| formula | space group | case | method | result | expt. |
|---|---|---|---|---|---|
| Zn3In2S6 | P3m1 | on the r2SCAN+rVV10 structure | LC-ωPBE | calculated energy gap 5.09 eV | band gap = 2.8 eV (optical absorption) |
| spinel CdCr2Se4 | Fd-3m | - | GGA-PBEsol | enthalpy of formation -0.51 eV/atom | - |